Calculated properties

Formula, Symmetry, Functional, Result, lab value
beta-FeSe, P4/nmm, MS2, lattice constant a 3.832 Å; lattice constant c 5.868 Å, "a = 3.774, c = 5.526 Å (tetragonal, polycrystal, X-ray powder diffraction)"
C15 SmRh₂, -, PBE, formation energy -0.7 eV/atom, formation enthalpy -197 kJ/mol (by direct synthesis calorimetry)